Computed values

BrCdHgS [Cmmm] / r2SCAN+D4 / average volume per atom 27.2 A^3/atom
HgCr2S4 [Fd-3m] / PBE+D3 (remark: D3 may have made this false) / average volume per atom 19.0 A^3/atom
delafossite CoPdO2 [R-3m] / DFT-r2SCAN / elastic tensor component C33 595 GPa / elastic tensor component C44 60.6 GPa / elastic tensor component C66 109 GPa
dolerophanite (copper oxysulfate) / vdW-DF2 / cell parameter a 9.586 Å / b lattice parameter 6.563 Å / c-axis length 7.867 Å / unit cell parameter beta 122.73 deg [experiment: a = 9.37, b = 6.319, c = 7.639 Å (on the paper's own axes)]
strontium chromate [P21/c] / revPBE+D3 / average volume per atom 14.7 A^3/atom [experiment: volume 14.26 Å³/atom (diffraction)]
gadolinium gallium garnet [Ia-3d], at the r²SCAN equilibrium geometry / mBJ / calculated direct gap Eg^dir 4.25 eV [experiment: band gap 5.7 eV (garnet, 298 K)]
potassium chromate [Pnma] / RPBE (remark: it relaxed far from the starting structure) / average volume per atom 19.8 A^3/atom [experiment: volume 16.84 Å³/atom (diffraction)]
CrB-type NiZr / HSEsol / heat of formation -0.47 eV/atom [experiment: formation enthalpy -101 kJ/mol, or -0.5234 eV/atom (298 K, direct synthesis calorimetry)]
AgAuTe4 [P2/c] / MS2 (remark: without LO-TO splitting) / highest-frequency Γ mode without LO–TO splitting 175 cm⁻¹ [experiment: highest zone-centre phonon 158 cm⁻¹ (300 K, polarized Raman)]
calcium metavanadate [C2/m] / LAK / calculated band gap 3.23 eV
lithium barium fluoride [Pm-3m] / RPBE / static k value 31.6 [experiment: static permittivity 11.71 (cubic)]
γ'-molybdenum monocarbide / rVV10 / cell parameter a 3.040 Å / c-axis length 10.761 Å [experiment: a = 2.93, c = 10.97 Å (γ' (Bi))]